First-principles data

| Crystal | Space group | System | measured | Theory | Remark | Result |
|---|---|---|---|---|---|---|
| inverse perovskite InNSc₃ | - | - | volume 17.60 Å³/atom (diffraction) | PET-OMat-S (machine-learned potential) | - | volume 17.9 Å³ per atom |
| AlAs₂Ga₂P | I4̄m2, no. 119 | - | - | DFT-HSE06 | - | highest zone-centre vibration of the computed cell 397.8 cm⁻¹ |
| Ag2Ni2AsP | P4mm | on the lattice of Rh2Ni2AsP | - | DFT-PBEsol | - | resistivity times mean free path, ρλ (along c) 9.459 10⁻¹⁶ Ω m² |
| Ag₅Li | Pmmm, no. 47 | - | - | r²SCAN+SOC | doubtful: it includes the strain energy of another functional's geometry | formation energy -0.07 eV per atom |
| Mo₂V | I4/mmm, no. 139 | - | - | DFT-r2SCAN | - | lowest optical phonon at the zone centre (negative if imaginary) 204.1 cm⁻¹ |
| Ag₂CdSe₃SiTe | Cm, no. 8 | +3% biaxial strain in (100), no Poisson relaxation | - | DFT-HSE06 | without LO-TO splitting | highest zone-center phonon 387 cm⁻¹ |
| BeSe | P42/mnm | -1% uniaxial strain along [001] | BeSe (F-43m): highest zone-centre phonon 501 cm⁻¹ (film, Raman scattering) | PET-MAD-S 1.6 (machine-learned potential) | without LO-TO splitting | highest zone-center phonon 572 cm⁻¹ |
| orthorhombic silicon disulfide | - | uniaxial [100] strain of +3%, laterally clamped | unstrained SiS2 (bulk chain structure of edge-sharing tetrahedra, Ibam): highest zone-centre phonon 630 cm⁻¹ (Raman) | DFT (LDA) | doubtful: it relaxed to a cell whose proportions differ from the given one's by over 8%; without LO-TO splitting | highest zone-center phonon 622 cm⁻¹ |
| Ac2Lu2Te5S | Cm | - | - | DFT-PBEsol | - | volume 31.4 Å³ per atom |
| C₂CoLu | Amm2, no. 38 | - | - | N12 | - | density of states within about 0.4 eV of the Fermi level 0.397 states/eV per atom |
| CoGa₂Ru | P4/mmm, no. 123 | lattice parameters set to RuPtGa₂ values | - | DFT-r2SCAN | - | mean distance to the nearest neighbour 2.633 Å; mean distance from the Co site to its 14 nearest neighbours 2.807 Å |
| SnSi9 | I-4 | - | - | DFT-PBEsol | - | transverse speed of sound in a polycrystal 4.389 km/s; elastic Debye temperature 523.1 K |
| TaVIr10 | C2/m | - | - | DFT-r2SCAN | - | volume 14.3 Å³ per atom |
| O₆PbRuSc₂ | R3, no. 146 | - | - | DFT-r2SCAN | - | lowest optical phonon at the zone centre (negative if imaginary) -581.4 cm⁻¹ |
| copper aluminum ditelluride | R3m, no. 160 | - | - | DFT-PBEsol | - | lowest optical phonon at the zone centre (negative if imaginary) 38.37 cm⁻¹ |
| B5N3As2 | Imm2 | - | - | DFT-r2SCAN | - | elastic Debye temperature 983.2 K |